Computed values

Task: estimate the r2SCAN meta-GGA result for a (110) thin film of LiZnP (about 14 Å thick, with silver in place of the outermost lithium).
Answer: ionization potential 4.67 eV

Q: What does DFT (PBEsol) give for PbSnSTe in No. 160?
A: The formation energy is -0.40 eV/atom.

Task: estimate the HSE06@PBE result for Se at the Cl position (site 2 of 2) in ordered Cs0.5Rb0.5O3Cl in No. 160 (substituted fraction x = 1/6).
Answer: computed widest gap near the Fermi level 4.387 eV, computed gap between filled and empty levels 2.035 eV, net spin moment of the cell 1 μB and largest spin moment on one atom 0.145 μB

Task: estimate the DFT-LDA result for ScSbSe2Te in No. 160.
Answer: electron effective mass 0.55 m_e

Task: estimate the r2SCAN meta-GGA result for the (001) surface of rocksalt VC in No. 225 (22.6 Å slab).
Answer: mean distance to the nearest neighbour 2.037 Å, distance between the film's outermost nuclei 20.82 Å and shortest distance between two atoms 1.923 Å

Task: estimate the r2SCAN meta-GGA result for ordered Hf0.5Ti0.5O2 in No. 88.
Answer: formation energy -3.55 eV/atom
Experimentally, HfTiO4 (orthorhombic alpha-PbO2 type, disordered, Pbcn) has a formation enthalpy of -2034 kJ/mol (powder, 298 K, oxide-melt solution calorimetry with tabulated oxide enthalpies).

Task: estimate the HSE06+D3(BJ) result for a neutral vacancy on the Sb sublattice (next to 1 Ga and 3 In) in ordered In0.5Ga0.5P0.5Sb0.5 in No. 160 (supercell size: 32 atoms) (remark: doubtful: the moment doesn't fit the electron count, so bands are partly filled on this k-mesh).
Answer: computed gap between filled and empty levels 0.000 eV, net spin moment of the cell 0.754 μB and largest spin moment on one atom 0.051 μB

Q: What does PET-OMat-S (machine-learned potential) give for the (110) surface of LiFe2ZnAs2 in No. 51 (5.8 Å slab)?
A: The surface energy is 1.01 J/m2.

Q: What does revPBE give for the (001) surface of fcc Co (7.0 Å slab) (remark: doubtful: it includes the strain energy of another functional's geometry)?
A: The surface energy is 2.68 J/m2.
When Co (Fm-3m) is measured, the mean surface energy is 2.282 J/m² (high temperature, near melting point).

Q: What does r2SCAN meta-GGA give for GaAs in No. 166?
A: The lattice constant a is 4.009 Å, the lattice constant c is 19.90 Å, the density is 5.202 g/cm³, the mean distance to the nearest neighbour is 2.454 Å and the shortest distance between two atoms is 2.446 Å.
When GaAs (zincblende, F-43m) is measured, the density is 5.3 g/cm³ (300 K).

Task: estimate the PET-MAD-S 1.6 (machine-learned potential) result for ZrTa2Au in Ama2.
Answer: formation energy -0.13 eV/atom

Q: What does rSCAN give for Li6VBr7Cl in No. 107 (remark: doubtful: it includes the strain energy of another functional's geometry)?
A: The energy of mixing from Li6VCl8 and Li6VBr8 in the Fm-3m structure is 4.446 meV/atom.